Calculated properties

1. tin-doped HfO2, antipolar orthorhombic phase (Pbca), dopant concentration 25% of cation sites, fully relaxed, single Hf24Sn8O64 SQS: r2SCAN+rVV10 average AIM (Bader) charge of Sn 2.60 e, average AIM (Bader) charge of Hf 2.73 e, average AIM (Bader) charge of O -1.35 e
2. bare Pt(111), MoO2Cl2 adsorbed on a full inhibitor layer of acetylacetone (enol) (bound by Hacac → C5H7O2* + ½ H2; 2.4 per nm²), less one molecule per cell,, 1.67 nm² cell, gas at 10 Pa: transition-state theory on rev-vdW-DF2//r2SCAN+rVV10 (remark: not checked against measurements; with estimated vibrations) log10(equilibrium coverage) of the molecularly adsorbed species at 400 °C, as a fraction of sites and with reactions neglected -2.6
3. Si(111), with one H on each top Si atom, etch step I(g) → I (on the site's own Ge), with the surface's Ge-I parted (the first reaction of I• near the Ge-Si back bond of (*Si)GeI3), 1.15 nm² cell: r2SCAN+rVV10 (remark: this method missed its lab check on barriers; a barrierless path may exist; another bond may react more easily; semilocal DFT tends to lower or remove radicals' barriers; without the halogen atom's spin-orbit coupling) ΔE_TS (relative to the separated reactants) 0.24 eV
4. the gas-phase reaction AlH2(dmap) → AlH2(CH3N(CH2)CH3) + CH3CHO, dmap: 1-dimethylamino-2-propoxide: RPBE//PBE0-D3(BJ) (remark: not checked against measurements) enthalpy change for the reaction at 298 K 179.7 kJ/mol
5. aqueous oxidation of the Si-H bond of Si-H at a corner of a ten-atom cage cut from silicon and capped with H, as on a (111) face (a cluster model of silicon) by H2O2, 3 additional H2O treated explicitly, etchant at 1 mol dm⁻³, oxidation in one elementary step as an alternative to the lowest route found: LC-ωPBE-D3(BJ)/SMD//B3LYP-D4 (remark: this method missed its lab check) ΔG‡ at 25 °C (maximum rise in G from the reactants or any prior minimum) 196.9 kJ/mol
6. dissociative ionization of gaseous MoH2Cl3 by electron impact to give rearranged MoH2Cl2⁺, neutral Cl and 2 outgoing electrons: PBE0-D3(BJ)//ωB97X-D3(BJ) (remark: not checked against measurements; a ground state's spin is unsure) reaction threshold energy from thermochemistry at 0 K 11.97 eV
7. w-AlN:Sc with Sc at 33.3% of cation sites, (0001)-oriented film at -2% epitaxial strain, biaxial, one Al32Sc16N48 special quasirandom structure, uniform switching through the hexagonal layered (h-BN-type) phase: r2SCAN+rVV10 (remark: not checked against measurements) barrier height for polarization switching 378.6 meV per formula unit, energy offset of the reversed-polarization state from the starting state, without dopant migration 1.4 meV per formula unit
8. clean (0001) facet of β-Si3N4, etch step *NH2 + *NH → *N + NH3(g) (NH3 forming from NH2 and a neighbouring NH; once the site has reacted with 3 HCl), cell area 1.50 nm²: transition-state theory on rev-vdW-DF2//r2SCAN+rVV10 (remark: not checked against measurements; the initial surface may have a lower form; the products lie above the transition state; the surface is metastable, as it has a lower form) log10 k for crossing the barrier at 25 °C (k in s⁻¹) -3.6, log10 k for crossing the barrier at 250 °C (k in s⁻¹) 3.6, log10 k for crossing the barrier at 600 °C (k in s⁻¹) 7.5
9. hexagonal Na2CdSn [P6_3/mmc]: r2SCAN meta-GGA a 5.000 Å, cell length c 10.063 Å; vs measured: a = 4.99, c = 10.111 Å (X-ray diffraction)
10. [RuI(H2O)5]2+ in water, octahedral, S = 1/2: ωB97M-V/SMD//B3LYP-D4 with no outer waters ε_HOMO -9.218 eV, E_LUMO (possibly a diffuse state) -1.808 eV, implicit-solvent free energy of solvation -977.1 kJ/mol, dipole moment (origin at the center of mass) 17.88 D
11. the gas-phase dissociation HfCp2(OMe) → HfCp2 + OCH3: B2GP-PLYP-D3(BJ)//ωB97X-D3(BJ) (remark: not checked against measurements; a ground state's spin is unsure) 0 K bond dissociation energy 5.15 eV
12. gaseous ZnI2, name: zinc diiodide: PBE0-D3(BJ)//ωB97X-D3(BJ) ionisation energy (vertical) 9.37 eV
13. amorphous In-Ga-Zn oxide (In:Ga:Zn = 5:1:3), In atom (bonded to 5 O at 2.10 to 2.15 Å), defect-free, quenched sample 1: r2SCAN meta-GGA (remark: such values missed their lab check, which had only other elements; a learned potential made the glass) ¹¹⁵In NQCC (C_Q) -149 MHz, electric field gradient asymmetry parameter 0.80
14. gaseous POCl3⁺, doublet, cation of: phosphoryl chloride: ωB97X-D3(BJ) lowest integrated spin density on a single Cl atom (Hirshfeld partitioning) 0.01, highest Hirshfeld spin population among the chlorine atoms 0.12
15. Mn at the bcc Mo Σ5 (210)[001] symmetric tilt GB, 0.89 nm² per solute atom: DFT (PBEsol) (remark: the same calculation in r2SCAN missed its lab check) solute segregation energy to the lowest-energy site from a substitutional site in bulk Mo (negative if bound) -0.88 eV
16. Ta ad-cluster of 3 atoms on Ir(111), most favorable adsorption geometry found, cluster unreacted with the surface: DFT (PBEsol) (remark: the same calculation in r2SCAN+rVV10 missed its lab check) E_b/n relative to isolated adatoms (positive = attractive) -0.35 eV, energy to remove one atom from the cluster as an isolated adatom -0.53 eV, excess energy per atom relative to the bulk metal 0.48 eV, mean adsorption energy per atom relative to free atoms (positive = exothermic) 8.45 eV
17. splitting of the adsorbed acetylacetonate complex RuO(acac) into surface-bound Ru(acac) and O species on Ru(0001), acac: acetylacetonate: optB88-vdW//rev-vdW-DF2 (remark: this method puts whole depositions too far uphill) ΔE_rxn (species adsorbed separately) -0.33 eV
18. gas-phase DEA channel Fe(CO)3(NH3) + e⁻ → Fe(CO)2(NH3)⁻ + CO: B2GP-PLYP-D3(BJ)//ωB97X-D3(BJ) (remark: not checked against measurements; spin-contaminated; a ground state's spin is unsure) reaction threshold energy from thermochemistry at 0 K 1.62 eV
19. zinc-blende gallium phosphide [F-43m], H replacing P: r2SCAN meta-GGA d_min(H–Ga), q = +2 1.63 Å, off-center displacement of H (charge state +2) 0.71 Å, d_min(H–Ga), q = 0 1.56 Å, off-center displacement of H (charge state 0) 0.96 Å, d_min(H–Ga), q = -1 1.77 Å, off-center displacement of H (charge state -1) 1.18 Å
20. amorphous Ta2O5 with 4.7 OH/nm², reaction O-H* + MoCl5 → O-MoCl4* + HCl at a full inhibitor layer of acetic acid (bound by AcOH + OH* → C2H3O2* + H2O; 3.9 per nm²), less one molecule per cell,, cell footprint 1.27 nm², gas pressure set to 10 Pa: transition-state theory on rev-vdW-DF2//r2SCAN+rVV10 (remark: not checked against measurements; one patch of a glass that a learned potential made; the slab has a lower form; with estimated vibrations) activation energy for reaction out of the adsorbed state from the Arrhenius equation at 400 °C 1.05 eV, log10 of the surface reaction rate constant relative to the adsorbed state, k in s⁻¹, T = 400 °C 5.4, log10(k_−1/s⁻¹) for the reverse step at 400 °C 6.8, decadic logarithm of the reaction probability per incident molecule at 400 °C -1.4
21. the gas-phase reaction MoOCl4 + cyclo[OSiH2OSiH2] → MoO(OSiH2OSiH2Cl)Cl3, second reactant: a molecular model of a siloxane ring of two Si; surface modeled: silica: transition-state theory with Eckart tunneling on PW6B95-D3(BJ)//ωB97X-D3(BJ) (remark: not checked against measurements; overstated, as the saddle lies below the reactants) log10 of the bimolecular rate constant in cm³/(molecule·s) at 100 °C (high-pressure limit) -11.0, log10 of the bimolecular rate constant in cm³/(molecule·s) at 200 °C (high-pressure limit) -11.7, log10 of the bimolecular rate constant in cm³/(molecule·s) at 300 °C (high-pressure limit) -12.2, log10 of the bimolecular rate constant in cm³/(molecule·s) at 400 °C (high-pressure limit) -12.5
22. isolated neutral N–Ca diatomic system, Φ = V/V_C, with V_C the bare-nucleus Coulomb repulsion, lowest electronic state found: scalar-relativistic r2SCAN (remark: not checked against measurements; the basis may hold a barely bound electron too tightly) screening function χ at an internuclear separation of 0.5 Å 0.0949
23. SiO2 on Si(111), Si atom (bonded to 3 O at 1.61 to 1.65 Å and 1 Si at 2.45 Å; 1.2 Å from the defect's centre; 5.4 Å into the amorphous SiO2 from the interface) at an O vacancy (charge 0; 5.6 Å into the amorphous SiO2 from the interface) in a stack: HSE06 ΔSCF (remark: atoms' shifts narrowly missed their lab check; one small model of the interface; the frozen core made Si's shifts 12% too large in test molecules; includes this model's interface dipole) Si 2p CLS vs. the average BE inside defect-free Si 3.38 eV
24. reaction [Fe(H2O)6]³⁺ + I⁻ ⇌ [FeI(H2O)5]²⁺ + H2O in aqueous solution: PBE0-D3(BJ)/SMD//B3LYP-D4 with 12 explicit outer waters (remark: the same calculation in ωB97M-V/SMD missed its lab check; the method's mean absolute error on like measurements is 2.2 log units) log10 of the association constant at 25 °C -1.6
25. a-InGaZnO4 model prepared by cooling at 270 K/ps, In atom (with a share of the trapped electrons; neighbours O at 2.05, 2.13, 2.26 and 2.32 Å; nearest metal In at 2.76 Å; 2.5 Å from the defect) at interstitial H (charge -1; as a hydroxyl; nearest metals In at 2.5 Å, In at 2.5 Å, In at 2.8 Å, Zn at 2.8 Å and In at 3.0 Å): HSE06 ΔSCF on r2SCAN geometries (remark: not checked against measurements; a learned potential made the glass; metals trap two of the electrons, and in HSE06 such forms are almost never as stable as charge +1; without the cell's charged background, about 0.2 eV higher per unit of positive charge) core-electron binding energy shift ΔCEBE of In 3d from the In mean in the defect-free film -0.45 eV
26. reaction Ti(CH3NCH2)* → Ti* + CH3NCH2* on Si/Ti-terminated Ti5Si3(0001): harmonic transition-state theory on optB88-vdW//rev-vdW-DF2 (remark: the same calculation in rev-vdW-DF2 missed its lab check on barriers; its magnetic state may differ from rev-vdW-DF2's) log10(k_f/s⁻¹) at 200 °C 5.9, log10(k_f/s⁻¹) at 300 °C 7.1, log10(k_f/s⁻¹) at 400 °C 8.0
27. bare TiSi2 (001) substrate (C54 phase), O atom (bonded to C, and to Si and Ti of the surface) of intact adsorbed CoCp(CO)2, at a coverage of 0.64/nm²: r2SCAN+rVV10 (remark: the thin slab distorts; the surface is metastable, as it has a lower form; at best metastable, as a reacted form is lower; a bond of the surface opens) d(O–C) 1.49 Å, d(O–Si_surf) 1.78 Å, d(O–Ti_surf) 2.16 Å, height h above the top non-H atom of the adsorbate-free slab 1.3 Å
28. In-site-doped In2O3 (Ia-3) with [La]/([La] + [In]) = 3.12% (9.5×10²⁰ cm⁻³), ordered array of neutral impurities, 6 nearest-neighbor O, pure host's r2SCAN lattice, local symmetry 2, spin-orbit coupling neglected: r2SCAN meta-GGA (remark: not checked against measurements; another form is close in energy, and other methods may prefer it) v_doped/v_undoped (conduction band velocity, supercell folding corrected, at the filling level for one electron per dopant) 0.98, spectral weight retained by the unfolded CB at the energy that one electron per dopant would fill it to 96 %, La character of the conduction band at the Fermi level corresponding to one electron per dopant 0.4 %, projected weight of the undoped conduction band on the atom to be replaced, at the level one electron per dopant would reach 1.7 %
29. amorphous ternary oxide containing gallium and zinc in a mole ratio of 1 to 5, Zn atom (neighbours O at 1.94, 1.96 and 1.98 Å; H at 1.72 and 1.82 Å; nearest metal Ga at 3.05 Å; 1.72 Å from the defect) at an O vacancy holding two H (charge +1; as two H on metals; the missing O was bonded to 2 Ga and 1 Zn; nearest metals Ga at 1.7 Å, Zn at 1.8 Å, Ga at 2.9 Å, Zn at 3.5 Å and Zn at 3.5 Å): r2SCAN meta-GGA (remark: a learned potential made the glass; this form is never the stable one in HSE06) l = 0 component of the spin population in the atom's PAW augmentation sphere -0.015 electrons, atomic p spin population (PAW sphere) -0.005 electrons, d-orbital spin population in the atom's PAW sphere 0.094 electrons
30. Ir(CH3)F5 + H → IrF5 + CH4 reaction with all species adsorbed on Al/Ir-terminated IrAl(110): harmonic transition-state theory on optB88-vdW//rev-vdW-DF2 (remark: the same calculation in rev-vdW-DF2 missed its lab check on barriers; only an estimate, as no saddle converged) log10 of the forward rate constant in site⁻¹ s⁻¹ at 200 °C and unit coverages 1.4, log10 of the forward rate constant in site⁻¹ s⁻¹ at 300 °C and unit coverages 3.7, log10 of the forward rate constant in site⁻¹ s⁻¹ at 400 °C and unit coverages 5.4, base-10 logarithm of the per-site reverse rate constant in s⁻¹ at 300 °C and unit coverages -8.1
31. SiC [P63mc], B on C's site at the triple Shockley stacking fault (5,3) on (0001), 4H polytype, Zhdanov numbers counted towards the Si face, charge -1, relative to its cubic site in the bulk on the polar fault's lower-energy side: PBEsol on rescaled r2SCAN geometries (VASP) (remark: not checked against measurements; uncertain by about 0.01 eV from the potential step across the fault) site energy at 0.9 Å from the fault center toward the cation face (cubic stacking) 0.070 eV, segregation energy E_seg (negative if favorable) in locally cubic stacking, 1.6 Å from the fault center on the anion-face side 0.168 eV
32. amorphous TiO2 with 4.1 OH per nm², butylphosphonic acid adsorbed, 1.46 nm² cell: transition-state theory on HSE06-D3(BJ)//r2SCAN+rVV10 (remark: not checked against measurements; one patch of a glass that a learned potential made) molecular desorption activation energy from the local Arrhenius slope at 250 °C 2.25 eV, base-10 logarithm of the rate constant for desorption of the intact molecule in s⁻¹ at 150 °C -5.7, base-10 logarithm of the rate constant for desorption of the intact molecule in s⁻¹ at 250 °C -0.5, base-10 logarithm of the rate constant for desorption of the intact molecule in s⁻¹ at 350 °C 2.9, base-10 logarithm of the rate constant for desorption of the intact molecule in s⁻¹ at 450 °C 5.4